First-principles data

crystal; space group; system; lab value; method; remark; theoretical band gap [eV]
Y2Ge2Te5; P-3m1; P-3m1 order with 29% unlike pairs; -; HSE06@PBE; -; 1.40
PtPd; Imma; -; -; DFT-LDA; -; 0.00
wurtzite aluminum antimonide; -; using the GaSb cell parameters; unstrained AlSb (cubic, F-43m): band gap = 1.62 eV (298 K); DFT (PBE); -; 0.96
K2ZnH2Br2; P4/mmm; -; -; HSE03; -; 1.67
SnCu2Ag; P-6m2; -1.6% biaxial strain parallel to (0001); -; DFT (PBEsol); -; 0.00
tetragonal BaTiO3; P4mm; -3.6% biaxial strain in the (001) plane; BaTiO3 (P4mm): band gap = 3.3 eV (n-type); GW (G0W0@PBE); -; 3.59
rock salt boron phosphide; -; -; BP (adamantine, F-43m): band gap = 2.0 eV (300 K); HSEsol; -; 0.00
Ge5SiN8; I-4; -; -; HSE06@PBE; -; 3.71
SnReS2Se2; P3m1; -; -; DFT (PBEsol); -; 0.00
KAsF6; R-3; -; -; DFT (PBEsol); -; 5.10
magnesium silicon nitride; R3m; -; MgSiN2 (wurtzite-type superstructure, orthorhombic, Pna21): band gap = 5.6 eV (powder, X-ray absorption and emission spectroscopy); GW (G0W0@PBE); -; 3.16
Pd3Pt3GeSi2; P-62m; -; -; DFT (PBEsol); -; 0.00
zinc blende aluminum phosphide; -; -; band gap = 2.45 eV (300 K, indirect); GW (G0W0@PBE); -; 2.39
SnTl2Se3; P-1; -; SnTl2Se3 (Pnma): band gap = 1.3 eV; DFT (PBEsol); -; 0.58
copper monotelluride; P6_3/mmc; -; -; WC; -; 0.00
FeNiO3; R32; -; -; r2SCAN meta-GGA; -; 0.00
PdNiSi2; P2_1/m; -; -; DFT (PBE); -; 0.00
HfPb2GeSi2N8; Cm; -; -; DFT (PBE); -; 0.15
TaNb3O8; Pmmm; +2% biaxial strain in the (010) plane; -; revTPSS; -; 0.00
MoW3Se6Te2; Pmm2; under +5.4% shear between [010] and [001]; -; GW (G0W0@PBE); doubtful: the step to a band edge, which was taken from another method's bands, may not hold here; 1.06
NiPtSi2; Pmn2_1; ε_[010] = +0.75%, uniaxial; -; r2SCAN meta-GGA; -; 0.00
PbSn2Si; P3m1; using the Sn2GeSi cell parameters; -; DFT-LDA; -; 0.00
WMoSe2Te2; P3m1; +1.6% uniaxial strain along [1-100], other dimensions held; -; rev-vdW-DF2; doubtful: the gap is so narrow that the bands may be crossed or inverted; 0.13
SnSiO4; I-4; -; -; r2SCAN meta-GGA; -; 3.80